Calculated properties

[HSE06@PBE] hexagonal germania, at 1.5 GPa: theoretical direct band gap = 5.382 eV [experimental value: GeO2 (hexagonal, quartz type, P3121) at ambient pressure: band gap 6.6 eV]
[DFT (r2SCAN)] cubic boron nitride: theoretical direct band gap = 9.587 eV [experimental value: BN (hexagonal (layered), P63/mmc): smallest direct gap 6.42 eV (film, 300 K, photocurrent excitation spectroscopy)]
[PBE0@PBE] InGa2N3 [R3], -1.2% biaxial strain in the (0001) plane: theoretical direct band gap = 2.425 eV
[GW (G0W0@PBE)] alpha-LiAlO2 [R-3m]: theoretical direct band gap = 9.010 eV
[PBE+D3(BJ)] Mo₃WS₅Se₃ [P3m1, #156], +1.6% biaxial strain in the (0001) plane, other dimensions held: theoretical direct band gap = 1.220 eV
[DFT (LDA)] Na₂TiO₃ [C2/c, #15], +0.5% uniaxial strain along [001]: theoretical direct band gap = 3.383 eV
[DFT (PBEsol)] GaAl₃Sb₄ [Cm, #8]: theoretical direct band gap = 0.742 eV
[HSE06@PBE] antimony(III) telluride (Sb₂Te₃), isolated sheet, +1% biaxial strain in its plane: theoretical direct band gap = 1.209 eV
[GW (G0W0@PBEsol)] GeSi₂ [Imma, #74], at 3 GPa: theoretical direct band gap = 1.371 eV
[hybrid DFT (HSE06)] orthorhombic perovskite BTO: theoretical direct band gap = 3.818 eV [experimental value: BaTiO3 (tetragonal, P4mm): smallest direct gap 3.05 eV (single crystal, 298 K, from k^2 extrapolation, optical absorption edge)]
[HSE06@PBE] K₂Ag₂SeTe [P4mm, #99]: theoretical direct band gap = 1.444 eV
[HSE06@PBE] Pb₂CaI₆ [P3m1, #156], +1.5% biaxial strain in the (0001) plane: theoretical direct band gap = 2.938 eV